Calculated properties

MS2 run on cubic perovskite PTO, starting from the Pm-3m structure (remark: doubtful: it includes the strain energy of another functional's geometry) finished: formation energy from the elements = -2.5 eV/atom; vs experimental value: PbTiO3 (P4mm): formation enthalpy -1194 kJ/mol (298 K, Kubaschewski's thermochemical tables)
PBE+U run on intermetallic Rb2EuIn7 (Cmcm) finished: cell parameter a = 5.160 angstrom, cell parameter along the b axis = 12.27 angstrom, c-axis lattice parameter = 20.41 angstrom
PET-OMat-S (machine-learned potential) run on titanium niobium nitride (Ti2NbN3) (Immm), -0.75% strain applied along the [100] axis finished: energy difference ΔE with respect to the unstrained lattice = 0.584 meV per atom, uniaxial tensile stress (negative in compression) = -2.485 GPa
PBE+U run on InMnF4 (I4/mcm) finished: volume = 16 A^3/atom
PBE+D3(BJ) run on AgH4GaO4 (P2/m), at 3 GPa finished: cell parameter a = 4.363 angstrom, cell parameter along the b axis = 3.127 angstrom, c-axis lattice parameter = 6.279 angstrom, density ρ = 4.771 g cm⁻³, average nearest-neighbour interatomic distance = 1.220 angstrom, min. O–1NN distance = 0.971 angstrom
LDA run on ruthenium palladium nickel germanide (RuPdNi2Ge4) (Pm), (100)-plane biaxial strain: +0.75% finished: DOS within ~0.2 eV of E_F = 0.393 states/eV per atom
PBE run on intermetallic Ta2MoZn (Fm-3m) (remark: doubtful) finished: DOS(E_F) = 0.164 states/eV per atom, mean Fermi velocity ⟨v_F⟩ = 2.481 10⁵ m/s
PBE+D3(BJ) run on selenium (Se) (Pm-3m) finished: DOS within ~0.2 eV of E_F = 0.486 states/eV per atom, mean Fermi velocity ⟨v_F⟩ = 16.07 10⁵ m/s, relative energy E_rel (reference: P3221 structure) = 102.1 meV per atom
MACE-MPA-0+D3(BJ) (machine-learned potential) run on Zn2SbI (P3m1) finished: formation energy from the elements = -0.2 eV/atom
optB88-vdW run on HfSSe (P3m1) (remark: without LO-TO splitting) finished: highest optical phonon frequency at Γ = 294 cm⁻¹
PBEsol run on B1 lithium hydride, -0.8% strain applied along the [111] axis (remark: without LO-TO splitting) finished: highest optical phonon frequency at Γ = 637 cm⁻¹; vs experimental value: unstrained LiH (Fm-3m): highest zone-centre phonon 590.4 cm⁻¹ (zone-centre TO phonon)
r2SCAN run on Ta2NbW3 (Cmmm), +1% biaxial strain in the (001) plane finished: cell parameter a = 3.258 angstrom, cell parameter along the b axis = 4.644 angstrom, c-axis lattice parameter = 13.47 angstrom, density ρ = 16.41 g cm⁻³, average nearest-neighbour interatomic distance = 2.771 angstrom, min. Ta–1NN distance = 2.768 angstrom
r2SCAN run on HfNbCN (R3m), -1.5% uniaxial strain along [0001] finished: DOS within ~0.2 eV of E_F = 0.324 states/eV per atom, mean Fermi velocity ⟨v_F⟩ = 6.778 10⁵ m/s
r2SCAN+rVV10 run on TaMoS2Se2 (P-6m2), (0001)-plane biaxial strain: -3% finished: DOS within ~0.2 eV of E_F = 0.543 states/eV per atom
rev-vdW-DF2 run on MoReSe4 (P-6m2) finished: volume = 21 A^3/atom
PBE+rVV10L run on K4ZnP2 (R-3m), +1% biaxial strain in the (0001) plane finished: calculated band gap = 0.9 eV